Simulation summary

Br5Ge2K (space group I4/mcm, No. 140); SCAN (remark: doubtful: it includes the strain energy of another functional's geometry); energy of formation -1.05 eV per atom
CsCl-type AlPt; PBE; energy of formation -0.98 eV per atom [experiment: AlPt (P213): formation enthalpy -199.9 kJ/mol (quoted from the de Boer and Pretorius compilations)]
Hf2KO6Sc (space group I-42m, No. 121); PBE (remark: doubtful: it includes the strain energy of another functional's geometry); energy of formation -3.05 eV per atom
AlGa3N4 (space group P3m1, No. 156); SevenNet-l3i5 (machine-learned potential); energy of formation -0.74 eV per atom
Mo5W (space group P2/m, No. 10); AM05 (remark: doubtful: it includes the strain energy of another functional's geometry); energy of formation 0.00 eV per atom
CrMoN2 (space group P-3m1, No. 164); LDA (remark: doubtful: it includes the strain energy of another functional's geometry); energy of formation -0.83 eV per atom
Ge11Sn (space group P3m1, No. 156); PBEsol; energy of formation 0.02 eV per atom
NbO5Ta (space group I4mm, No. 107); PBEsol; energy of formation -2.69 eV per atom
InSn (space group P63/mmc); AM05; energy of formation 0.10 eV per atom
Co2Fe5Pd3 (space group P4/mmm, No. 123); MACE-MPA-0 (machine-learned potential); energy of formation -0.01 eV per atom
GaO3Y (space group R32, No. 155); SevenNet-l3i5+D3(BJ) (machine-learned potential); energy of formation -2.64 eV per atom
PtPdSi2 (space group Pmn21); PBE; energy of formation -0.61 eV per atom
BiSb (space group P21/m, No. 11); LDA; energy of formation 0.01 eV per atom
In4S3Se (space group Pm, No. 6); r2SCAN (remark: doubtful: it includes the strain energy of another functional's geometry); energy of formation -0.69 eV per atom
C2SiTa (space group P3m1, No. 156), P3m1 order with 12% unlike pairs; LAK (remark: doubtful: it includes the strain energy of another functional's geometry); energy of formation -0.11 eV per atom
SiSn (space group P63/mmc, No. 194); LDA; energy of formation 0.42 eV per atom
Nb3Mo3Co7 (space group R3m); r2SCAN; energy of formation 0.00 eV per atom
CuSbSe2 (space group R-3m); PBEsol+SOC; energy of formation -0.12 eV per atom [experiment: CuSbSe2 (Pnma): formation enthalpy -98.4 kJ/mol (at 298 K, by electromotive force measurements)]
NbNiSi2 (space group Pmmm, No. 47); LDA (remark: doubtful: it includes the strain energy of another functional's geometry); energy of formation -0.42 eV per atom
BaCaTi2O6 (space group Pmm2); r2SCAN (remark: doubtful: it includes the strain energy of another functional's geometry); energy of formation -3.42 eV per atom
NbSi4Ti2Zr (space group Pmm2, No. 25); PET-MAD-S 1.6 (machine-learned potential); energy of formation -0.49 eV per atom
TaNbN2 (space group P-6m2); PBEsol; energy of formation -1.37 eV per atom
I6Mg2Pb (space group R3m, No. 160); LDA; energy of formation -1.39 eV per atom
HfO8Zr3 (space group P2, No. 3); SevenNet-0 (machine-learned potential); energy of formation -3.41 eV per atom